Task: estimate the HSE06 result for the (10-11) surface of Rb2HfCl6 (R-3) (11.6 Å film).
Answer: theoretical direct band gap 5.558 eV

Task: estimate the sX-LDA result for BaSn5Te6 (C2/m).
Answer: theoretical direct band gap 0.673 eV

Task: estimate the r²SCAN result for SrCaSn (F-43m).
Answer: theoretical direct band gap 0.836 eV

Task: estimate the LDA result for BiGaO3 (Pnma).
Answer: theoretical direct band gap 3.099 eV

Task: estimate the r²SCAN+D3(BJ)-ATM result for MgCdS2 (Pmc21).
Answer: theoretical direct band gap 2.781 eV

Q: What does HSE06 give for the (010) Sc3InGaN5 surface (Imm2) (6.8 Å thin film)?
A: The theoretical direct band gap is 1.976 eV.

Q: What does PBEsol give for HgP2 (P63/mmc)?
A: The theoretical direct band gap is 0.244 eV.

Q: What does HISS give for the (001) scheelite scandium vanadate surface (13.2 Å thin film)?
A: The theoretical direct band gap is 4.842 eV.
In experiments on bulk ScVO4 (I41/amd), the optical gap is 3.49 eV (77 K, lowest band of the luminescence excitation spectrum).